First-principles data

delafossite AgInO2 (R-3m) (+2.4% biaxial strain in the (0001) plane) was studied in DFT (PBEsol), where its mean atomic volume equals 15.2 A^3/atom. Experiment gives unstrained AgInO2 (R-3m) a volume of 14.63 Å³/atom (diffraction).
Within DFT (PBEsol), cubic TiF2 (titanium difluoride) (No. 225) is found to have a mean atomic volume of 11.0 A^3/atom. In the lab, it shows a volume of 11.42 Å³/atom (diffraction).
Within DFT (PBEsol), L10 PdAu is found to have a mean atomic volume of 15.7 A^3/atom.
Within DFT-LDA, rock-salt scandium nitride (+1.6% uniaxial strain along [110]) is found to have a mean atomic volume of 11.0 A^3/atom. Experiment gives unstrained ScN (Fm-3m) a volume of 10.94 Å³/atom (diffraction).
cubic perovskite lithium barium fluoride (+2% uniaxial strain along [001]) was studied in DFT (PBEsol), where its mean atomic volume equals 12.5 A^3/atom.
rock-salt lanthanum monosulfide (-2% biaxial strain in the (001) plane) was studied in optB88-vdW, where its mean atomic volume equals 24.8 A^3/atom. When unstrained LaS (Fm-3m) is measured, the volume is 24.24 Å³/atom (diffraction).
AgSn2 (Fm-3m) was studied in DFT (PBE), where its mean atomic volume equals 26.9 A^3/atom.
V2WCN2 (P3m1) was studied in r2SCAN meta-GGA, where its mean atomic volume equals 9.2 A^3/atom.
cubic magnesium silicide was studied in DFT (PBEsol), where its mean atomic volume equals 21.1 A^3/atom. As measured, it has a volume of 21.34 Å³/atom (diffraction).
tetragonal C2 Si1 Ti1 (No. 115) (-1% biaxial strain in the (110) plane) was studied in DFT (PBE), where its mean atomic volume equals 11.7 A^3/atom.
Within DFT (PBEsol), zinc-blende indium phosphide (No. 216) is found to have a mean atomic volume of 25.4 A^3/atom. Measurements on it find a volume of 25.41 Å³/atom (diffraction).
rock-salt SnTe (Fm-3m) (at 1.5 GPa) was studied in PET-OMAD-S (machine-learned potential), where its mean atomic volume equals 30.0 A^3/atom. In experiments on SnTe (Fm-3m) at ambient pressure, the volume is 31.11 Å³/atom (diffraction).